Calculated properties

* zinc diphosphide (I4_122), constrained to the CdP2 lattice: GW (G0W0@PBEsol) calculated minimum direct band gap 1.719 eV [expt.: unstrained ZnP2 (P43212): smallest direct gap 2.46 eV (at an unstated temperature)]
* Al3PAs2 (I-4m2): mTASK calculated minimum direct band gap 3.108 eV
* Sr2CN2F2 (P-3m1): LDA calculated minimum direct band gap 3.477 eV
* Cs2NaIrCl6 (Fm-3m), +1.6% uniaxial strain along [110]: vdW-DF3-opt2 calculated minimum direct band gap 1.400 eV
* SnCsCO3F (P-6m2): DD-r2SCANH calculated minimum direct band gap 5.012 eV
* Ge5SSeTe3 (Cm), (001) in-plane biaxial strain of -2%: HISS+SOC calculated minimum direct band gap 1.208 eV, energy relative to the unstrained structure 3.678 meV/atom, direction-averaged in-plane stress σ_ip (positive for tension) -1.158 GPa
* B3PAsSb (P3m1), uniaxial strain ε = -0.8% along [0001]: PBEsol+D3(BJ) calculated minimum direct band gap 1.462 eV
* Be4HgSe2Te3 (R3m): HISS calculated minimum direct band gap 1.295 eV, hole eff. mass (directional harmonic avg.) 0.360 m0
* MoSnS2Se2 (P-6m2), constrained to the TiMoS2Se2 lattice: HSE calculated minimum direct band gap 1.572 eV
* Zn5CdS4Te2 (P3m1): SCAN calculated minimum direct band gap 0.529 eV
* ZnSn2PbS4 (Cm), (100) in-plane biaxial strain of +3%: r²SCAN calculated minimum direct band gap 1.468 eV
* MgHg3ZnTe5 (R3m), at 6 GPa: HSE calculated minimum direct band gap 0.899 eV